Computed values

chalcopyrite silver indium diselenide, +0.5% isotropic strain within the (110) plane; LDA; computed electronic band gap: 0.00 eV; vs experiment: unstrained AgInSe2 (chalcopyrite, I-42d): band gap 1.24 eV
Rb2InGaAs2O (space group Cm), at 2 GPa; HSE06; computed electronic band gap: 1.85 eV
Co₄In₃Sn₃ (space group #13); HISS; computed electronic band gap: 0.00 eV
FrCsAu6Se4 (space group C2/m); HSE06; computed electronic band gap: 3.02 eV
C₂H₆Hg (space group #14); mTASK; computed electronic band gap: 6.44 eV
ZnAl₂GeO₆ (space group #164); HSE06+D3(BJ); computed electronic band gap: 0.21 eV
TaNbAu₆Zn₄ (space group #123); r2SCAN; computed electronic band gap: 0.00 eV
Sr₂FeTaO₆ (space group #123), +3% isotropic strain within the (001) plane; PBEsol+DMFT; computed electronic band gap: 0.00 eV; vs experiment: Sr2FeTaO6 (alloy, Pnma): band gap 2.08 eV (nanostructure, diffuse reflectance)
stannite Cu₂CdSnTe₄, uniaxial [110] strain of +3%; HSE06; computed electronic band gap: 0.57 eV
CsBe4As3 (space group P4/mmm); QSGW; computed electronic band gap: 1.38 eV
K₂CdCl₂Br₂ (space group #139); LDA+U; computed electronic band gap: 2.81 eV
SnC₂N₂Se₂ (space group #2); DSH; computed electronic band gap: 3.43 eV